Compound; Symmetry; Case; Functional; Remark; Result; experimental value
hexagonal Cu2TaAg; P-6m2; -; PET-OMAD-S (machine-learned potential); -; lowest optical phonon frequency at Γ (imaginary shown as negative) 54.13 cm^-1; -
rhombohedral Al3NiW2; R-3m; -; LDA; -; DOS near E_F (about ±0.2 eV) 0.408 states/eV per atom; -
orthorhombic Cu4AgLi5; Cmmm; -; r²SCAN; without LO-TO splitting; highest phonon wavenumber at q = 0 (without LO–TO splitting) 446 cm^-1; -
Re4S4Te3Se; R3m; -; PBEsol; -; "longitudinal wave velocity of the polycrystalline aggregate 4.033 km/s; transverse elastic wave velocity in the polycrystal 2.282 km/s; Debye temperature (elastic) 276.6 K"; -
monoclinic As3PS6; P2_1; -; rVV10; doubtful; reciprocal of the direction-averaged inverse hole effective mass 1.031 m_0; -
trigonal ordered In0.5Al0.5P; P3m1; uniaxially strained by -2.25% along [0001], zero transverse strain; MS2; -; calculated band gap 1.89 eV; In0.5Al0.5P (zincblende random alloy, F-43m): smallest direct gap = 2.6 eV (film, low-temperature optical absorption)
tetragonal Fe2Pb2OS2F2; I4/mmm; -; HISS; doubtful; calculated band gap 2.48 eV; -
orthorhombic HfSiGe2O8; Cmmm; -; PBEsol; -; "transverse elastic wave velocity in the polycrystal 4.401 km/s; Debye temperature (elastic) 681.2 K"; -